Computed values

Within PET-OMAD-S (machine-learned potential), Zr3NiO (Cmcm, no. 63) ((010) biaxial strain, ε = +0.75%) is found to have a lowest Γ-point phonon frequency excluding acoustic modes (imaginary reported as negative) of 102.8 1/cm.
Within DFT-LDA, Au2HgGeTe4 (I-42m, no. 121) is found to have a density of states N(E) averaged over approximately EF ± 0.2 eV of 0.166 states/eV per atom.
ordered K1.5Na0.5N2F (Cm, no. 8) was studied in PET-MAD-S 1.6 (machine-learned potential), where its volume per atom equals 17 Å3/atom.
In2Al4AsP3Sb2 (C2) was studied in TPSS, where its computed E_gap equals 0.6 eV.
Within B1WC, Ba3O2S (P-3m1, no. 164) is found to have a computed minimum vertical band gap of 3.101 eV.
Experiment gives In0.5Al0.5P (alloy, F-43m) a smallest direct gap of 2.61 eV (film, 6e+17 carriers per cm³, p-type cladding layer in laser structure, photoreflectance). Within ωB97X, ordered In0.5Al0.5P (P-4m2, no. 115) ((001) biaxial strain, ε = +2%) is found to have a computed minimum vertical band gap of 6.790 eV.
Within PET-OMat-S (machine-learned potential), Ta4MnCo (I422, no. 97) is found to have a volume per atom of 16 Å3/atom.
Within r²SCAN, Pb3S2Cl2 (C2/m, no. 12) is found to have an electron effective mass of 0.34 mₑ.
CsSrIrH6 (F-43m, no. 216) was studied in mBEEF, where its ΔHf equals -0.5 eV/atom.
La3YSe6 (P3m1, no. 156) was studied in HSE, where its volume per atom equals 29 Å3/atom.
Within GGA-PBEsol, HfZrO (P3m1, no. 156) is found to have a ΔHf of -1.8 eV/atom.
Within HSE, NaYOsH6 (F-43m) is found to have a lowest Γ-point phonon frequency excluding acoustic modes (imaginary reported as negative) of 154.6 1/cm.
TiRhSi (Pnma, no. 62) was studied in mBEEF, where its volume per atom equals 14 Å3/atom.
TiPt2S3Se3 (Cm) (-0.75% biaxial strain in the (001) plane) was studied in r²SCAN+D3(BJ), where its computed minimum vertical band gap equals 0.721 eV.
Experimentally, unstrained Nb2GaC (P63/mmc) has a = 3.13, c = 13.56 Å (powder) and a density of 7.73 g/cm³ (theoretical density from lattice parameters). Within r²SCAN, MAX-phase niobium gallium carbide ((10-10) biaxial strain, ε = +2.4%) is found to have a c of 13.88 Å, a density ρ of 7.463 g/cc, an average nearest-neighbour interatomic distance of 2.350 Å, a shortest Nb–neighbor distance in the first coordination shell of 2.175 Å, a longest Nb–neighbour distance in the first coordination sphere of 2.211 Å and a lattice strain perpendicular to the (10-10) planes of -1.728 %.
CdLaSn (P6_3/mmc, no. 194) was studied in r²SCAN, where its volume per atom equals 28 Å3/atom.
Within SevenNet-l3i5 (machine-learned potential), GaSiIO6 (P312, no. 149) is found to have a volume per atom of 10 Å3/atom.
Within r²SCAN, Al2CO (R-3m) is found to have an electron effective mass of 0.31 mₑ.
Within EAM (force field), Pt5Al3 (Cmmm) (remark: doubtful: it relaxed to a cell whose proportions differ from the given one's by over 8%) is found to have a B0 of 216 GPa.
B4PAsSb2 (Pmm2, no. 25) was studied in r²SCAN, where its volume per atom equals 15 Å3/atom.
Within HSE, MnHgS2 (P3m1, no. 156) is found to have a ΔHf of -0.7 eV/atom.
Within PBEsol+DMFT, CaLaRu2Sn2 (P4mm, no. 99) is found to have a max. long-lived d moment (PM state) of 0.074 μ_B, a max. instantaneous d moment of 1.453 μ_B and a quasiparticle mass renormalisation of 1.081.
ZrTiAu (I4mm, no. 107) was studied in PET-OMat-S (machine-learned potential) (remark: without LO-TO splitting), where its ω_max(Γ) equals 254 1/cm.
Within r²SCAN, CaAl2B2O7 (R32, no. 155) (remark: without LO-TO splitting) is found to have an ω_max(Γ) of 1276 1/cm.
Within GGA-PBEsol, YRh2PtB (P4/mmm, no. 123) (remark: without LO-TO splitting) is found to have an ω_max(Γ) of 590 1/cm.
Within LAK, Mg4AlNbO8 (F-43m, no. 216) (remark: doubtful) is found to have an electron effective mass of 3.07 mₑ.
Within r²SCAN, BaPbHf2O6 (Imm2, no. 44) is found to have a volume per atom of 14 Å3/atom.
2H-niobium disulphide (under uniaxial strain of +1% in the [11-20] direction) was studied in DFT-LDA, where its volume per atom equals 18 Å3/atom.
Within MACE-MPA-0+D3(BJ) (machine-learned potential), Sb2Te5 (C2/m, no. 12) (remark: doubtful: it relaxed to a cell whose proportions differ from the given one's by over 8%) is found to have a ΔHf of 0.0 eV/atom.
Within HSE, ScAgS2 (P-421m) (on the lattice of ScAgSe2) is found to have a computed E_gap of 1.8 eV.
Pb3GeS4 (Amm2, no. 38) (constrained to the Pb3SnS4 lattice) was studied in r²SCAN0+SOC, where its computed E_gap equals 2.1 eV.
Within PBEsol+D3(BJ), SrPbP (P4/nmm, no. 129) (pressure: 3 GPa) is found to have a density of states N(E) averaged over approximately EF ± 0.2 eV of 0.253 states/eV per atom.